## Ag6PbO5 (I4mm, tetragonal), lattice fixed to that of Na6PbO5
DFT-PBE results
average nearest-neighbor distance: 2.207 angstrom
mean first-shell distance at the Ag site: 2.521 angstrom

## TaNO (C2/m), +0.8% uniaxial strain along [100]
RPBE results
computed lowest direct band-gap energy E_dir: 2.464 eV
lab value: unstrained TaNO (C2/m): smallest direct gap = 2.59 eV (powder, optical)

## YNi2Si2 (I4/mmm, tetragonal)
DFT-PBEsol results
mean atomic volume: 15 A^3/atom
lab value: volume = 14.97 Å³/atom (diffraction)

## Na2MnCl4 (Pbam), -1.5% uniaxial strain along [001]
DFT-PBE results
largest Mn–ligand distance in the first coordination shell: 2.587 angstrom
avg. transverse strain εT: 0.464 %

## FeCu3 (P4/mmm, tetragonal), biaxial ε∥ = +2.4%, (001) plane
r2SCAN+rVV10 results
D(E) averaged from about 0.4 eV below to about 0.4 eV above EF: 0.736 states/eV per atom
maximum local spin moment: 3.079 Bohr magnetons

## SnBr2 (P-3m1, trigonal)
rev-vdW-DF2 results
modulus of rigidity (Hill average): 7.48 GPa
E_VRH: 19.39 GPa
C11: 31.93 GPa
C12: 10.87 GPa
C13: 10.73 GPa

## W2AlN3 (P3m1, trigonal)
rVV10+SOC results
D(E) averaged from about 0.4 eV below to about 0.4 eV above EF: 0.541 states/eV per atom

## Fe3Ni3Si2 (Pmmm), -1% biaxial strain in the (100) plane
DFT-PBE results
largest Fe–ligand distance in the first coordination shell: 2.538 angstrom
strain perpendicular to the (100) plane: 1.396 %

## ordered Ge1.5Si1.5N4 (Pm, monoclinic), uniaxial strain ∥ [100]: +0.5%
HSE06@PBE results
computed lowest direct band-gap energy E_dir: 4.650 eV

## GeZnSnO4 (Pmma)
DFT-PBE results
heat of formation: -1.3 eV per atom

## GaTe, ultrathin sheet
PBE+D3 results
EA: 3.8 eV

## Y4As2Te3 (P-43m, cubic)
DFT-HSE06 results
computed VBM–CBM gap: 0.6 eV

## Mo3Al5 (Pmmm, orthorhombic)
DFT-PBEsol results
computed VBM–CBM gap: 0.0 eV

## LiAlO2 (P6_3/mmc, hexagonal)
GW (G0W0 from PBE) results
computed lowest direct band-gap energy E_dir: 6.017 eV

## ZrCoP (P-62m)
SevenNet-l3i5 (machine-learned potential) results
heat of formation: -1.1 eV per atom

## Ag3Cu3Sn2 (Pm, monoclinic), biaxial ε∥ = -3%, (001) plane
MACE-MPA-0 (machine-learned potential) results
E_strained − E_unstrained: 9.894 meV per atom
average of the two in-plane principal stresses (tension taken as positive): -2.934 GPa

## ZrSnGe3SiN8 (Pm, monoclinic)
PET-OMat-S (machine-learned potential) results
remark: without LO-TO splitting
highest optical phonon frequency at Γ: 887 cm-1

## Ag2LiScF6 (Fm-3m, cubic), pressurized to 6 GPa
DFT (LDA) results
hole conductivity effective mass (directional harmonic mean): 2.243 m_e

## Hf2TiSe6 (Immm, orthorhombic)
DFT-r2SCAN results
remark: doubtful: it includes the strain energy of another functional's geometry
heat of formation: -1.0 eV per atom

## Ru3SiGe4 (P3m1, trigonal)
PET-MAD-S 1.6 (machine-learned potential) results
remark: without LO-TO splitting
highest optical phonon frequency at Γ: 380 cm-1

## CaCH2Se3Cl (C2/m)
DFT-PBEsol results
mean atomic volume: 20 A^3/atom

## TaWN2 (Cm, monoclinic)
DFT-r2SCAN results
density ρ: 13.18 g/cm3
average nearest-neighbor distance: 1.964 angstrom
unit-cell edge length a: 13.34 angstrom
lattice parameter b: 3.040 angstrom
c-axis lattice parameter: 5.281 angstrom
β (conventional cell): 112.5 deg

## Ge2Si (Imm2, orthorhombic), pressurized to 8 GPa
Tersoff (force field) results
softest optical mode frequency at q = 0 (negative if unstable): 142.0 cm-1

## GaB7N4P4 (Pmm2)
GFN1-xTB (tight binding) results
mean atomic volume: 13 A^3/atom

## RuCoSi2 (P4/mmm, tetragonal), pressurized to 12 GPa
PW91 results
mean atomic volume: 11 A^3/atom

## IrSe2 (P4_2/mnm, tetragonal)
revPBE results
mean atomic volume: 22 A^3/atom
lab value: IrSe2 (Pnma): volume = 19.35 Å³/atom (diffraction)

## MnCoNi2 (Pmmm, orthorhombic), uniaxial strain ∥ [100]: -3%
DFT (LDA) results
total magnetic moment per atom: 0.0 μ_B/atom

## rock-salt RbF (Fm-3m), -2% biaxial strain in the (110) plane
DFT-PBE results
remark: without LO-TO splitting
highest optical phonon frequency at Γ: 158 cm-1
lab value: unstrained RbF (Fm-3m): highest zone-centre phonon = 156 cm⁻¹ (far-infrared reflection)

## CrW3C2N2 (Fmm2, orthorhombic), biaxial ε∥ = +2.4%, (001) plane
DFT-r2SCAN results
mean atomic volume: 10 A^3/atom

## WMoS2Te2 (P3m1), +1.5% biaxial strain in the (0001) plane, other dimensions held
PBE+D3(BJ) results
average nearest-neighbor distance: 2.530 angstrom
d_min(Mo–first shell): 2.433 angstrom
largest Mo–ligand distance in the first coordination shell: 2.714 angstrom

## Bi3Te2Se (P3m1), +0.5% biaxial strain in the (0001) plane
HSE06@PBE results
remark: doubtful: the gap is so narrow that the bands may be crossed or inverted
computed lowest direct band-gap energy E_dir: 0.138 eV

## WMo (C2/m), +0.5% uniaxial strain along [010]
DFT-PBEsol results
unit-cell edge length a: 5.429 angstrom
lattice parameter b: 17.85 angstrom
c-axis lattice parameter: 2.722 angstrom
density ρ: 14.95 g/cm3
average nearest-neighbor distance: 2.714 angstrom
d_min(W–first shell): 2.715 angstrom